First-principles data

Fe [Im-3m, #229] (+1.6% biaxial strain in the (001) plane, other dimensions held) was studied in DFT-LDA, where its total magnetic moment per atom equals 2.03 μB/atom. Measurements on unstrained Fe (α, bcc, Im-3m) find a saturation moment per atom of 2.21 μB.
SrFe2ZrO6 [P4/mmm, #123] was studied in DFT (PBEsol), where its total magnetic moment per atom equals 0.53 μB/atom.
Within DFT (PBE), Co3RhAl4 [Im-3m] (on the lattice of Ru3RhAl4) is found to have a total magnetic moment per atom of 0.00 μB/atom.
Within LAK, RuAg [Cmmm, #65] is found to have a total magnetic moment per atom of 0.75 μB/atom.
CoFe2Ni [P4/mmm] (on the lattice of CoPd2Ni) was studied in DFT (PBE), where its total magnetic moment per atom equals 1.98 μB/atom.
Within DFT-LDA, CoCu2 [Fm-3m] is found to have a total magnetic moment per atom of 0.46 μB/atom.
AgZnCoF6 [P-31c] was studied in r2SCAN meta-GGA, where its total magnetic moment per atom equals 0.44 μB/atom.
Within DFT-LDA, FeNiB2 [Amm2, #38] (+2.4% uniaxial strain along [010], other dimensions held) is found to have a total magnetic moment per atom of 0.13 μB/atom.
NiFe [Pm-3m, #221] (at 7.5 GPa) was studied in SCAN, where its total magnetic moment per atom equals 1.85 μB/atom. Experiment gives Fe0.5Ni0.5 (alloy, Fm-3m) at ambient pressure a saturation moment per atom of 1.69 μB (experimental value quoted from Swartzendruber et al.).
Zr4Fe2In5 [P2/m] was studied in DFT (PBE), where its total magnetic moment per atom equals 0.00 μB/atom.
L12 FeNi3 [Pm-3m, #221] (+1.5% uniaxial strain along [001], other dimensions held) was studied in optB88-vdW, where its total magnetic moment per atom equals 1.17 μB/atom. Measurements on unstrained FeNi3 (Pm-3m) find a saturation moment per atom of 1.183 μB (magnetic induction).
CuMn2S4 [Fd-3m, #227] (at 1.5 GPa) was studied in AM05, where its total magnetic moment per atom equals 0.80 μB/atom.
B2 NiMn [Pm-3m] was studied in PW91, where its total magnetic moment per atom equals 2.18 μB/atom.
Within DFT (PBE), NaMnH3 [Pm-3m] (+0.75% biaxial strain in the (111) plane) (remark: not the ground state) is found to have a total magnetic moment per atom of 0.00 μB/atom.
Within DFT (PBE), Hf2TiNbO8 [P2/m, #10] is found to have a total magnetic moment per atom of 0.03 μB/atom.
FeNi3B2 [Fmm2, #42] was studied in DFT (PBEsol) (remark: not the ground state), where its total magnetic moment per atom equals 0.30 μB/atom.